Calculations on Li2ZrO3 [C2/c, No. 15] with DFT-HSE06 yield a calculated energy gap of 6.20 eV. Experimentally, it has a smallest direct gap of 5.5 eV (powder, UV-vis diffuse reflectance). With DFT (LDA), we obtain for Mo3PdSe8 [R-3, No. 148] (remark: doubtful: it includes the strain energy of another functional's geometry) a formation energy of -0.23 eV/atom. With SCAN, we obtain for FePtNi [I4mm] (+1.6% biaxial strain in the (110) plane) a magnetic moment of 1.39 μB/atom. With r2SCAN+D3(BJ), we obtain for ZrTiVS6 [Cm, No. 8] an electronic density of states near the Fermi level (within about 0.2 eV) of 0.219 states/eV per atom, a spin polarization near the Fermi level of 89.56 % and a largest atomic spin magnetic moment of 1.073 Bohr magnetons.